DFT results

MnCo₄AgSe₈ in F4̄3m, cubic
functional: HSE06 hybrid DFT
remark: doubtful: it includes the strain energy of another functional's geometry
heat of formation: -0.46 eV per atom

K3AsS4 in I-42m
functional: DFT (PBEsol)
heat of formation: -0.77 eV per atom

Sn₃BaS₄ in Cmmm, orthorhombic
functional: AM05
heat of formation: -0.87 eV per atom

TiMoWO9 in P4mm
functional: DFT-LDA
remark: doubtful: it includes the strain energy of another functional's geometry
heat of formation: -2.27 eV per atom

B2 PdCu in Pm-3m
functional: HSE06 hybrid DFT
remark: doubtful: it includes the strain energy of another functional's geometry
heat of formation: -0.21 eV per atom
experimental value: formation enthalpy = -25.3 kJ/mol, or -0.131 eV/atom

PbAs₄Se₇ in P3̄m1, trigonal
functional: rev-vdW-DF2
heat of formation: -0.18 eV per atom

ReTaTe₄ in Pmma, orthorhombic
functional: optB88-vdW
remark: doubtful: it includes the strain energy of another functional's geometry
heat of formation: -0.11 eV per atom

GaFeMn₆C₂ in Fm3̄m, cubic
functional: MACE-MPA-0 (machine-learned potential)
heat of formation: -0.07 eV per atom